crystal  symmetry  case  method  remark  result  measured
Zr<sub>3</sub>V<sub>2</sub>Ge<sub>3</sub> (zirconium vanadium germanide)  P6<sub>3</sub>/mcm  -  GGA-PBE  -  ΔH<sub>f</sub> -0.66 eV/atom  -
2H-SnS<sub>2</sub>  -  biaxially strained by +1% in the (0001) plane  MACE-MPA-0+D3(BJ) (machine-learned potential)  -  atomic volume 22.5 Å3/atom  -
zabuyelite (Li2CO3)  C2/c  -1.5% biaxial strain in the (100) plane  GLLB-SC  -  computed lowest direct bandgap 8.728 eV  unstrained Li2CO3 (C2/c): optical gap = 7.5 eV (roughly, between 7.1 and 7.6 eV by the onset's assumed shape, at 295 K, by reflection electron energy loss spectroscopy)
Bi2Te3-type In<sub>2</sub>Te<sub>3</sub>  -  -  DFT-LDA  -  density of states within about 0.2 eV of the Fermi energy 0.322 states/eV per atom  -
SnSiGe<sub>2</sub>  P-4m2  +2.4% uniaxial deformation along [001]  r²SCAN  -  ΔE vs. the undeformed cell 3.831 meV/atom; longitudinal stress in uniaxial tension (+) or compression (−) 2.227 GPa  -
CaBGeP  P4/nmm  -  GGA-PBEsol  -  ΔH<sub>f</sub> -0.28 eV/atom  -
NaMgP (sodium magnesium phosphide)  P6<sub>3</sub>mc  biaxially strained by +1.5% in the (0001) plane  DFT-LDA  doubtful  total (electronic + ionic) dielectric constant 11.4  -
SrPbO<sub>3</sub> (strontium lead oxide)  I4/mcm  same cell size and shape as BaPbO<sub>3</sub>  DFT-LDA  doubtful: the gap is so narrow that the bands may be crossed or inverted  computed E<sub>g</sub> 0.11 eV  unstrained SrPbO3 (Pnma): band gap = 1.76 eV (optical)
RuCoNiSi<sub>6</sub> (ruthenium cobalt nickel silicide)  P3m1  at 3 GPa  GGA-PBEsol  -  volume strain ε<sub>V</sub> -1.621 %  -
NbVMn  Imma  -  MACE-MPA-0 (machine-learned potential)  -  atomic volume 14.4 Å3/atom  -
SnSi<sub>3</sub>C<sub>4</sub>  Amm2  +1.6% uniaxial deformation along [100]  GFN1-xTB (tight binding)  -  harmonic mean of the directional hole effective masses 0.822 m_e; ΔE vs. the undeformed cell 3.163 meV/atom; longitudinal stress in uniaxial tension (+) or compression (−) 5.406 GPa  -
LaB2O4Cl  P-1  -  GGA-PBEsol  -  unit-cell parameter a 4.230 Å; b 6.583 Å; length of lattice vector c 8.078 Å; density 4.066 g/cc; mean nearest-neighbour distance 1.663 Å; d<sub>min</sub>(La–first shell) 2.393 Å  a = 4.235, b = 6.622, c = 8.193 Å (diffraction, on the paper's own axes)